crystal & symmetry & lab value & method & remark & result \\
\hline
B1 potassium bromide & - & shear modulus = 7.83 GPa (rock salt, 298 K, Hill average of single-crystal constants, ultrasonic pulse), Young's modulus = 26.9 GPa (cubic, single crystal), Poisson's ratio = 0.3 (rocksalt), C11 = 34.5 GPa (293 K), C12 = 5.8 GPa (NaCl type, single crystal, 298 K, adiabatic) & optB86b-vdW & - & aggregate shear modulus 8.69 GPa; isotropic Young's modulus 22.2 GPa; effective isotropic Poisson ratio 0.275; stiffness matrix element C11 41.8 GPa; stiffness matrix element C12 3.7 GPa; stiffness matrix element C13 3.7 GPa \\
CsCl-type iron monoaluminide & - & Young's modulus = 260.4 GPa (ordered body centered cubic) & DFT-r2SCAN & - & aggregate shear modulus 56.9 GPa; isotropic Young's modulus 146 GPa; effective isotropic Poisson ratio 0.280; stiffness matrix element C11 114 GPa; stiffness matrix element C12 100 GPa; stiffness matrix element C13 86.5 GPa \\
inverse spinel magnesium indium sulfide & Imma, no. 74 & - & AM05 & - & aggregate shear modulus 26.9 GPa; isotropic Young's modulus 71.5 GPa; effective isotropic Poisson ratio 0.329 \\
B20 cobalt monosilicide & P2$_1$3, no. 198 & C11 = 345.3 GPa (single crystal, 300 K), C12 = 131.3 GPa (single crystal, 300 K) & AM05 & - & aggregate shear modulus 133 GPa; isotropic Young's modulus 339 GPa; effective isotropic Poisson ratio 0.272; stiffness matrix element C11 423 GPa; stiffness matrix element C12 160 GPa; stiffness matrix element C13 160 GPa \\
gamma-Ni$_{31}$Si$_{12}$ & - & Ni31Si12 (P321): Young's modulus = 177 GPa (average in polycrystalline thin film) & DFT (LDA) & - & aggregate shear modulus 77.9 GPa; isotropic Young's modulus 211 GPa; effective isotropic Poisson ratio 0.356; stiffness matrix element C11 364 GPa; stiffness matrix element C12 200 GPa; stiffness matrix element C13 177 GPa \\
pyrite-type platinum diantimonide & Pa$\bar{3}$, no. 205 & C11 = 260 GPa (pyrite, single crystal, 298 K, ultrasonic pulse-echo), C12 = 68 GPa (pyrite, single crystal, 298 K, ultrasonic pulse-echo) & RPBE & - & aggregate shear modulus 52.7 GPa; isotropic Young's modulus 134 GPa; effective isotropic Poisson ratio 0.269; stiffness matrix element C11 196 GPa; stiffness matrix element C12 46.6 GPa; stiffness matrix element C13 46.6 GPa \\
alpha-arsenic telluride & C2/m, no. 12 & - & HSEsol & - & aggregate shear modulus 20.4 GPa; isotropic Young's modulus 49.1 GPa; effective isotropic Poisson ratio 0.204; stiffness matrix element C11 39.4 GPa; stiffness matrix element C12 8.4 GPa; stiffness matrix element C13 8.7 GPa \\
Al (aluminum) & Fm$\bar{3}$m, no. 225 & shear modulus = 25 GPa (fcc, 298 K), Young's modulus = 70 GPa (thin rod), Poisson's ratio = 0.34 (bulk), C11 = 108 GPa (fcc), C12 = 60.7 GPa (fcc, single crystal) & vdW-DF-cx & - & aggregate shear modulus 31.6 GPa; isotropic Young's modulus 83.9 GPa; effective isotropic Poisson ratio 0.327; stiffness matrix element C11 118 GPa; stiffness matrix element C12 62.1 GPa; stiffness matrix element C13 62.1 GPa \\
rocksalt europium telluride & - & C11 = 93.6 GPa (77.6 K), C12 = 6.7 GPa (77.6 K) & vdW-DF-cx & - & aggregate shear modulus 26.3 GPa; isotropic Young's modulus 64.2 GPa; effective isotropic Poisson ratio 0.223; stiffness matrix element C11 110 GPa; stiffness matrix element C12 2.7 GPa; stiffness matrix element C13 2.7 GPa \\
YAP (yttrium orthoaluminate) & - & - & LAK & - & aggregate shear modulus 125 GPa; isotropic Young's modulus 312 GPa; effective isotropic Poisson ratio 0.249; stiffness matrix element C11 309 GPa; stiffness matrix element C12 137 GPa; stiffness matrix element C13 126 GPa \\
KPb$_2$Cl$_5$ (potassium lead chloride) & P2$_1$/c, no. 14 & shear modulus = 11 GPa (G44, approximate), Young's modulus = 24.9 GPa (single crystal, E2, along axis 2, approximate) & revTPSS & it relaxed far from the starting structure & aggregate shear modulus 11.1 GPa; isotropic Young's modulus 28.8 GPa; effective isotropic Poisson ratio 0.291; stiffness matrix element C11 40.6 GPa; stiffness matrix element C12 17.9 GPa; stiffness matrix element C13 18.2 GPa \\
fluorite-type barium fluoride & - & shear modulus = 25 GPa (cubic, polycrystal, 293 K), Young's modulus = 65.8 GPa, Poisson's ratio = 0.31 (fluorite), C11 = 91.1 GPa (single crystal, 300 K), C12 = 41.57 GPa (single crystal, 298 K) & optB88-vdW & - & aggregate shear modulus 24.5 GPa; isotropic Young's modulus 64.8 GPa; effective isotropic Poisson ratio 0.320; stiffness matrix element C11 92.1 GPa; stiffness matrix element C12 43.9 GPa; stiffness matrix element C13 43.9 GPa \\